When PbSiO$_{3}$ (space group #13) is calculated with HSE, the calculated VBM–CBM gap is 4.26 eV.
We ran GGA-PBEsol on Ta2Ir2Al (space group P4/mbm) and found that its ΔH$_{f}$ is -0.44 eV per atom.
When InSiO$_{3}$ (space group #162) (-3% uniaxial strain parallel to [1$\bar{1}$00]) is calculated with r²SCAN, the hole effective mass (harmonic mean over directions) is 1.004 m0, the strain energy E$_{s}$ is 8.015 meV atom⁻¹ and the σ$_{uniaxial}$ (tensile > 0) is -6.177 GPa.
We ran TM on Ir$_{2}$Al$_{3}$ (space group #139) and found that its calculated VBM–CBM gap is 0.00 eV.
We ran TASK on BaLuTe2F (space group P4/mmm) and found that its electron effective mass m* is 0.29 m0.
When AsCl$_{3}$ (space group #148) (under 2 GPa) is calculated with r2SCAN+D3(BJ), the lowest optical-branch frequency at the BZ center (negative for an imaginary mode) is 65.15 1/cm.
When RuPd3Ge2Si2 (space group P4mm) is calculated with GGA-PBEsol, the ΔH$_{f}$ is -0.49 eV per atom.
When Li$_{2}$HfZr$_{3}$N$_{6}$ (space group #8) (under 2 GPa) is calculated with HSE, the lattice parameter a is 16.31 Å, the lattice constant b is 3.222 Å, the lattice parameter c is 5.584 Å, the crystallographic density D$_{x}$ is 6.623 g/cm^3, the average nearest-neighbor distance is 2.172 Å and the minimum first-shell distance around N is 2.093 Å.
We ran r2SCAN+D3(BJ) on PtNO$_{2}$F$_{6}$ (space group #65) (-1.6% uniaxial strain parallel to [010]) and found that its average DOS within approximately ±0.2 eV of the Fermi level is 0.542 states/eV per atom, its spin polarization P close to the Fermi level is -94.01 %, its max. atomic spin moment m$_{s}$ is 0.479 μ_B, its strain energy E$_{s}$ is 0.459 meV atom⁻¹ and its σ$_{uniaxial}$ (tensile > 0) is -0.609 GPa.
We ran GGA-PBEsol on MoMnAs (space group #129) (-3% uniaxial strain parallel to [100]) and found that its average DOS within approximately ±0.4 eV of the Fermi level is 0.737 states/eV per atom, its max. atomic spin moment m$_{s}$ is 2.856 μ_B, its strain energy E$_{s}$ is 1.784 meV atom⁻¹ and its σ$_{uniaxial}$ (tensile > 0) is -1.159 GPa.
When Si5C2Sn3 (space group Cm) (+2% uniaxial strain along [010], other dimensions held) is calculated with r²SCAN (remark: doubtful: the k-mesh, or the interpolation on it, may be too coarse), the minimum first-shell distance around Si is 1.798 Å and the maximum distance from Si to its first-shell neighbors is 2.806 Å.
We ran r2SCAN+D3(BJ) on SiNH$_{6}$F (space group #160) and found that its cell volume per atom is 9.7 Å^3/atom.
When Fe$_{6}$Pt$_{5}$Ni (space group #71) is calculated with GGA-PBEsol, the cell volume per atom is 13.0 Å^3/atom.
When Hf$_{4}$C$_{3}$S (space group #65) is calculated with rMS-RPBEl, the ΔH$_{f}$ is -1.05 eV per atom.
When SrCaNb$_{2}$O$_{6}$ (space group #31) (+2.25% uniaxial strain parallel to [010]) is calculated with r²SCAN, the average DOS within approximately ±0.4 eV of the Fermi level is 0.304 states/eV per atom, the strain energy E$_{s}$ is 3.304 meV atom⁻¹ and the σ$_{uniaxial}$ (tensile > 0) is 3.972 GPa.
We ran r²SCAN on Cr3C2 (space group Cmcm) (+1.2% uniaxial strain along [010]) and found that its cell volume per atom is 8.9 Å^3/atom. When unstrained Cr3C2 (Pnma) is measured, the volume is 8.98 Å³/atom (diffraction).